Computed values

Sc2ZrPd3 (P4/mmm), (110) surface, 4.6 Å film by r2SCAN -> workfunction 3.52 eV
tetragonal HoTiGe (P4/nmm) by r2SCAN -> electronic density of states near the Fermi level (within about 0.2 eV) 0.736 states/eV per atom, spin polarisation in the vicinity of the Fermi level -0.59 %, maximum site-projected spin moment 4.093 μ_B; vs observed: ordered moment 10 μB (for Ho, at 2 K, by neutron diffraction, on a powder)